We ran Boltzmann equation in r²SCAN+rVV10, with S's mass set to 127.6 on chalcopyrite CuAlS₂ (temperature: 300, mass of: S, mass: 127.6) and found that its relative coherence contribution to the lattice thermal conductivity at 300 K (BTE, r2SCAN, one element's mass changed) is 1.20 %, its four-phonon contribution to the total scattering rate of heat-carrying phonons at 300 K with one element's mass modified (BTE, r2SCAN) is 18.4 %, its Λ50 at 300 K (phonon BTE, r2SCAN, mass of one element changed) is 133.1 nm, its κph,a (300 K, r2SCAN BTE, modified mass for one atomic species) is 9.79 W m⁻¹ K⁻¹, its κL along b at 300 K (r2SCAN, phonon BTE, modified mass for one element) is 9.79 W m⁻¹ K⁻¹ and its c-axis lattice thermal conductivity at 300 K from the Boltzmann transport equation in r2SCAN with the atomic mass of one element altered is 9.87 W m⁻¹ K⁻¹.
When BaB2Se6 (space group Cmce) is calculated with r²SCAN+rVV10, the V/N is 24.8 Å^3/atom. In the lab, it shows a volume of 24.85 Å³/atom (diffraction).
We ran r²SCAN on orthorhombic MgTi₅O₁₁ (space group Cmc2₁, No. 36) and found that its ΔHf is -3.24 eV atom⁻¹.
When tetragonal MgMn₃Cr₈O₁₆ (space group P4̄m2, No. 115) (temperature: 300) is calculated with Boltzmann equation in PET-OMat, on a structure that the potential relaxed and DFT didn't, the average phonon broadening relative to mode frequency at 300 K from the BTE with a machine-learning force field is 0.50 %, the wave-like tunneling fraction of κL at 300 K from the Boltzmann transport equation with a machine learning potential is 1.00 %, the MLIP-BTE ratio of four-phonon to total scattering for heat-conducting modes at T = 300 K is 3.0 % and the phonon mean free path at 50% cumulative lattice thermal conductivity at 300 K (BTE, machine-learning potential) is 165.2 nm.
When cubic Y₃Ni₆Al₂ (space group Im3̄m, No. 229) is calculated with r²SCAN, the elastic shear modulus is 56 GPa and the elastic modulus is 144 GPa.
When orthorhombic Ca₂Sb₂O₇ (space group Imma, No. 74) is calculated with HSE, the calculated minimum vertical gap between the valence and conduction bands is 4.08 eV and the calculated electronic band gap Eg with SOC included is 3.79 eV. In experiments on it, the band gap is 4.02 eV.
When tetragonal V₅GeB₂ (space group I4/mcm, No. 140) is calculated with r²SCAN+rVV10, the V/N is 11.3 Å^3/atom.
When monoclinic Ba₂TaN₃ (space group C2/c, No. 15) is calculated with r²SCAN, quasi-harmonic to first order, the average linear CTE at 300 K (r2SCAN) is 10.5 ppm/K, the r2SCAN average linear TEC in the range 300–1000 K is 11.2 ppm/K, the thermodynamic Gruneisen parameter γth at T = 300 K from the r2SCAN meta-GGA is 1.20 and the constant-volume thermal pressure coefficient at 300 K from the r2SCAN functional is 2.03 MPa/K.